Q: What does vdW-DF-C09 give for tetragonal Ni4Rh (space group I4/mmm) (remark: doubtful: it includes the strain energy of another functional's geometry)?
A: The E_form is 0.05 eV per atom.

Q: What does DFT (PBEsol) give for rhombohedral TiScY2O6 (space group R-3)?
A: The computed energy band gap is 0.00 eV.

Task: estimate the r²SCAN+SOC result for MnPt7 (space group Cmmm) (+1.5% biaxial strain in the (001) plane).
Answer: D(E) averaged from about 0.2 eV below to about 0.2 eV above E_F 0.994 states/eV per atom, largest single-site spin moment (m_max) 4.019 μB and maximum on-site orbital magnetic moment (absolute value) 0.031 μB

Task: estimate the PET-OMat-S (machine-learned potential) result for Ba2Pt4Sn3Bi (space group P-4m2).
Answer: lowest zone-center optical phonon frequency (negative if imaginary) -51.42 1/cm

Task: estimate the r2SCAN meta-GGA result for hexagonal YbKS2 (space group P63/mmc).
Answer: C33 88.29 GPa, C44 28.24 GPa, Poisson's ratio from the Hill-averaged bulk and shear moduli 0.235, longitudinal sound velocity v_l (polycrystalline) 4.488 km/s, isotropic aggregate V_S 2.640 km/s and θ_D from the mean sound velocity 298.6 K

Q: What does DFT (PBEsol) give for monoclinic Ni5Pd4CoFe (space group Cm) (+1.5% (001) biaxial strain)?
A: The a-axis length is 13.30 angstrom, the b-axis lattice constant is 3.702 angstrom, the c lattice constant is 5.699 angstrom, the volumetric mass density is 10.23 g/cm^3, the average distance from each atom to its closest neighbor is 2.476 angstrom and the min. Co–1NN distance is 2.445 angstrom.

Q: What does vdW-DF2 give for tetragonal Bi5InCa2 (space group I4/mmm)?
A: The cell volume per atom is 34.8 Å3/atom.

Q: What does HSE06 hybrid DFT give for monoclinic PtSn2TiS8 (space group Cm) (external pressure of 1 GPa)?
A: The computed energy band gap is 0.39 eV.

Task: estimate the DFT (PBEsol) result for orthorhombic Pb3FeMn2 (space group Cmmm).
Answer: lowest zone-center optical phonon frequency (negative if imaginary) 70.20 1/cm

Q: What does DFT (PBEsol) give for monoclinic MnTiO4 (space group P21/c)?
A: The cell volume per atom is 9.7 Å3/atom.

Task: estimate the r2SCAN meta-GGA result for monoclinic NiCoRu6Mo4 (space group Cm).
Answer: cell volume per atom 13.7 Å3/atom

Q: What does MACE-MPA-0 (machine-learned potential) give for orthorhombic WTeO6 (space group Cmmm)?
A: The cell volume per atom is 15.3 Å3/atom.

Task: estimate the PET-OMat-S (machine-learned potential) result for Cr4Al (space group I4/m).
Answer: bulk modulus B_0 190 GPa

Task: estimate the r2SCAN meta-GGA result for cubic C4H12Br4FeP (space group F-43m) (external pressure of 2 GPa).
Answer: largest single-site spin moment (m_max) 3.814 μB

Q: What does DFT-LDA give for rock salt CoO (space group Fm-3m) (-0.8% (110) biaxial strain) (remark: not the ground state)?
A: The D(E) averaged from about 0.2 eV below to about 0.2 eV above E_F is 1.997 states/eV per atom, the mean magnitude of the group velocity on the Fermi surface is 1.608 10⁵ m/s, the spin polarisation in the vicinity of the Fermi level is -66.79 % and the largest single-site spin moment (m_max) is 2.130 μB.
Experimentally, unstrained CoO (rock salt, Fm-3m) has an ordered moment of 3.8 μB (for Co).

Task: estimate the r²SCAN+D3(BJ) result for monoclinic BiInSb2S3Te3 (space group Cm) (Cm ordered phase, 100% dissimilar pairs).
Answer: cell volume per atom 29.2 Å3/atom

Q: What does LAK give for tetragonal SnZnPb2Te4 (space group P4/mmm)?
A: The D(E) averaged from about 0.2 eV below to about 0.2 eV above E_F is 0.127 states/eV per atom.

Q: What does r²SCAN+rVV10 give for trigonal InNi2AuSb (space group P3m1)?
A: The D(E) averaged from about 0.2 eV below to about 0.2 eV above E_F is 0.380 states/eV per atom.

Task: estimate the HSE06 hybrid DFT result for Co5Al (space group P4/mmm).
Answer: net spin moment 1.43 μB per atom

Q: What does HSE06 hybrid DFT give for trigonal Cd2MgF6 (space group P-31m)?
A: The computed E_g (direct) is 6.299 eV.

Task: estimate the DFT (PBEsol) result for tetragonal MoLa2O6 (space group I-42m) (external pressure of 12 GPa).
Answer: cell volume per atom 14.8 Å3/atom
In the lab, MoLa2O6 (I-42m) at ambient pressure shows a volume of 14.85 Å³/atom (diffraction).

Task: estimate the r2SCAN meta-GGA result for trigonal Ti6O (space group P-31c) (+2% (0001) biaxial strain).
Answer: a-axis length 5.212 angstrom, c lattice constant 9.357 angstrom, volumetric mass density 4.575 g/cm^3, average distance from each atom to its closest neighbor 2.103 angstrom, min. O–1NN distance 2.103 angstrom and maximum first-shell O–neighbour separation r_max 2.103 angstrom
Experiment gives unstrained Ti6O (P-31c) a = 5.14, c = 9.48 Å (diffraction).

Q: What does DFT-LDA give for rhombohedral Cu2Au3 (space group R-3m)?
A: The D(E) averaged from about 0.2 eV below to about 0.2 eV above E_F is 0.306 states/eV per atom.

Task: estimate the optPBE-vdW result for orthorhombic Ag3Ti3Hf3Hg2Mg (space group Cmm2) (uniaxial strain ∥ [010]: -0.5%).
Answer: D(E) averaged from about 0.4 eV below to about 0.4 eV above E_F 0.674 states/eV per atom